Calculated properties

Q: What does HSE06 hybrid DFT give for Ba2ZnTeO6 (space group Fm-3m)?
A: The calculated smallest valence-to-conduction band separation at the same k-point is 2.62 eV.

Task: estimate the r²SCANh result for stannite-type CuInSe₄Zn₂.
Answer: calculated smallest valence-to-conduction band separation at the same k-point 1.38 eV, ρ 5.50 g/cm3 and formation energy with respect to competing phases 5 meV per atom

Q: What does HSE06 hybrid DFT give for Ag2SiTe2Se (space group Cmc21)?
A: The calculated smallest valence-to-conduction band separation at the same k-point is 1.45 eV and the calculated band gap with SOC is 1.04 eV.

Q: What does HSE06 hybrid DFT give for CsYSe₂ (cesium yttrium selenide) (space group R-3m)?
A: The calculated smallest valence-to-conduction band separation at the same k-point is 3.46 eV and the calculated band gap with SOC is 2.53 eV.

Task: estimate the HSE06 hybrid DFT result for hexagonal GaO₃Y (space group P6₃cm).
Answer: calculated smallest valence-to-conduction band separation at the same k-point 4.76 eV and calculated band gap with SOC 4.74 eV

Task: estimate the HSE06 hybrid DFT result for Ga2MoO6 (space group P42/mnm).
Answer: calculated smallest valence-to-conduction band separation at the same k-point 2.00 eV and calculated band gap with SOC 2.00 eV

Q: What does HSE06 hybrid DFT give for Cs₂Mg₃SnP₄ (cesium magnesium tin phosphide) (space group Ibam)?
A: The calculated smallest valence-to-conduction band separation at the same k-point is 2.19 eV.

Q: What does HSE06 hybrid DFT give for Ag2InBS4 (space group I-4)?
A: The calculated smallest valence-to-conduction band separation at the same k-point is 2.41 eV, the calculated band gap with SOC is 2.15 eV, the ρ is 4.80 g/cm3 and the formation energy with respect to competing phases is 32 meV per atom.

Task: estimate the HSE06 hybrid DFT result for MgZn₂Te₃ (magnesium zinc telluride) (space group Cc).
Answer: calculated smallest valence-to-conduction band separation at the same k-point 2.52 eV

Q: What does HSE06 hybrid DFT give for Ca6MnO8 (space group Fm-3m)?
A: The calculated smallest valence-to-conduction band separation at the same k-point is 3.87 eV.

Q: What does HSE06 hybrid DFT give for GdO₆SbTi (space group Pna2₁)?
A: The calculated smallest valence-to-conduction band separation at the same k-point is 4.59 eV, the ρ is 6.57 g/cm3 and the formation energy with respect to competing phases is -13 meV per atom.

Q: What does HSE06 hybrid DFT give for β-potassium sulfate?
A: The calculated smallest valence-to-conduction band separation at the same k-point is 7.14 eV, the ρ is 2.60 g/cm3 and the formation energy with respect to competing phases is -187 meV per atom.
When it is measured, the density is 2.66 g/cm³ (arcanite, 298 K).

Task: estimate the HSE06 hybrid DFT result for sulvanite-type copper tantalum sulfide (space group P-43m).
Answer: calculated smallest valence-to-conduction band separation at the same k-point 3.43 eV and calculated band gap with SOC 2.87 eV
Experiment gives Cu3TaS4 (P-43m) an optical gap of 2.7 eV (at an unstated temperature, by optical absorption).

Task: estimate the HSE06 hybrid DFT result for wulfenite (PbMoO4) (space group I41/a).
Answer: calculated smallest valence-to-conduction band separation at the same k-point 4.12 eV, calculated band gap with SOC 3.81 eV, ρ 6.70 g/cm3 and formation energy with respect to competing phases -75 meV per atom
As measured, PbMoO4 (I41/a) has a density of 6.816 g/cm³ (wulfenite (scheelite type), 298 K, X-ray density, X-ray diffraction).

Task: estimate the HSE06 hybrid DFT result for Sr4SnO6 (space group R-3c).
Answer: calculated smallest valence-to-conduction band separation at the same k-point 4.72 eV

Task: estimate the HSE06 hybrid DFT result for CuHgInTe₃ (copper mercury indium telluride) (space group I-42d).
Answer: calculated smallest valence-to-conduction band separation at the same k-point 0.64 eV and calculated band gap with SOC 0.38 eV

Task: estimate the HSEsol result for AsCdP (space group I2₁2₁2₁).
Answer: calculated smallest valence-to-conduction band separation at the same k-point 1.75 eV, ρ 5.25 g/cm3 and formation energy with respect to competing phases 30 meV per atom

Task: estimate the HSE06+D3 result for As₄Ga₄HgS (space group R3m).
Answer: calculated smallest valence-to-conduction band separation at the same k-point 1.29 eV, calculated band gap with SOC 1.18 eV, ρ 5.98 g/cm3 and formation energy with respect to competing phases 15 meV per atom

Q: What does HSE06 hybrid DFT give for thallium tetracyanoborate (space group I4₁/a)?
A: The calculated smallest valence-to-conduction band separation at the same k-point is 5.96 eV and the calculated band gap with SOC is 5.71 eV.

Task: estimate the HSE06 hybrid DFT result for Sr2La2O5 (space group Cmce).
Answer: calculated smallest valence-to-conduction band separation at the same k-point 4.95 eV and calculated band gap with SOC 4.91 eV

Q: What does HSE06 hybrid DFT give for MgGa2SiN4 (space group I-42m)?
A: The calculated smallest valence-to-conduction band separation at the same k-point is 4.37 eV and the calculated band gap with SOC is 4.19 eV.

Task: estimate the HSE06 hybrid DFT result for KZnP (potassium zinc phosphide) (space group P6₃/mmc).
Answer: calculated smallest valence-to-conduction band separation at the same k-point 1.77 eV

Q: What does HSE06+D3 give for Cd(NO₃)(OH)·H₂O (space group Pbca)?
A: The calculated smallest valence-to-conduction band separation at the same k-point is 5.29 eV, the calculated band gap with SOC is 5.28 eV, the ρ is 3.31 g/cm3 and the formation energy with respect to competing phases is -9 meV per atom.

Q: What does HSE06 hybrid DFT give for Cu₄Ge₂S₇Zn (space group Cc)?
A: The calculated smallest valence-to-conduction band separation at the same k-point is 1.73 eV and the calculated band gap with SOC is 1.72 eV.

Q: What does HSE06 hybrid DFT give for Mg₃HgS₄ (magnesium mercury sulfide) (space group P-43m)?
A: The calculated smallest valence-to-conduction band separation at the same k-point is 2.98 eV.

Task: estimate the r²SCAN+U result for α-AgGaO2 (space group R-3m).
Answer: calculated smallest valence-to-conduction band separation at the same k-point 2.32 eV
Measurements on AgGaO2 (β, cristobalite structure, Pna21) find a band gap of 2.18 eV.

Q: What does HSE06 hybrid DFT give for magnesium hexafluorotitanate (space group R-3)?
A: The calculated smallest valence-to-conduction band separation at the same k-point is 7.05 eV.

Q: What does HSE06 hybrid DFT give for AlAsGa₂Te₃ (space group Cm)?
A: The calculated smallest valence-to-conduction band separation at the same k-point is 1.43 eV.

Q: What does HSE06 hybrid DFT give for Br₃Hg₂Te (space group P2₁/c)?
A: The calculated smallest valence-to-conduction band separation at the same k-point is 2.74 eV.
Experiment gives Br3Hg2Te (P21/c) a band gap of 2.03 eV (optical absorption edge).

Task: estimate the HSE06 hybrid DFT result for CsPr₂Ag₃Te₅ (cesium praseodymium silver telluride) (space group Cmcm) (remark: 4f levels left out).
Answer: calculated smallest valence-to-conduction band separation at the same k-point 1.74 eV and calculated band gap with SOC 1.35 eV

Q: What does HSE06 hybrid DFT give for FGaO (space group Pnma)?
A: The calculated smallest valence-to-conduction band separation at the same k-point is 5.01 eV and the calculated band gap with SOC is 5.01 eV.

Task: estimate the HSE06 hybrid DFT result for ZrSnSe4 (space group P2/m).
Answer: calculated smallest valence-to-conduction band separation at the same k-point 0.93 eV and calculated band gap with SOC 0.10 eV